Simulation summary

r2SCAN+DMFT at 600 K with a fixed double counting, paramagnetic gives Co9Si4B2 in I-42m (double counting: fixed, kelvin: 600) a paramagnet's gap by DMFT of 0.0 eV. hybrid DFT (HSE06) gives MgCdSeS in P3m1 a computed least direct gap of 2.39 eV, a computed band gap with spin-orbit coupling of 2.26 eV, a density of 3.98 g/cm³ and an energy above competing phases of 49 meV/atom. DFT (r2SCAN) predicts that the (10-1) surface of Mg2NiGe2 in C2/m (no spin) has a surface energy of 0.98 J/m². As measured, MgSnN2 (alloy, Fm-3m) has a band gap of 2.3 eV. hybrid DFT (HSE06) predicts that MgSnN2 in Pna21 has a computed least direct gap of 2.30 eV and a computed band gap with spin-orbit coupling of 2.30 eV. the study of a defect in HSE06 (with r2SCAN+rVV10's lattice and size correction) predicts that Mo_In in InBiTe3 in P21/m has a defect's deepest level by HSE06, from the nearer band edge of 0.29 eV. DFT (PBEsol) predicts that the Sc2AsSe (10-14) surface in R-3m has a surface energy of 0.66 J/m². RPA, on RPBE's structures predicts that the Hf3BN2 (101) surface in Immm (sites: 1) has an adsorption energy of N in the RPA of -1.90 eV. DFT (r2SCAN) gives AlIrU in P-62m an energy of formation of -0.80 eV per atom. DFT (r2SCAN) gives the Ga3In2P3S3 (010) surface in Pmm2 an ionization potential of 6.08 eV. hybrid DFT (HSE06) predicts that In2Hg2S in R-3m has a computed band gap of 0.00 eV. r2SCAN+rVV10 predicts that silver aluminum telluride in I-42d has an energy of formation of -0.40 eV per atom. Experiment gives TaGe2 (CrSi2 type, P6222) a density of 11.392 g/cm³ (X-ray density). DFT (r2SCAN) predicts that tantalum digermanide in Pnma has a density of 10.73 g/cm³, an energy above competing phases of 72 meV/atom, a cohesive energy of 5.36 eV/atom and a states at Fermi level of 0.40 per eV per atom.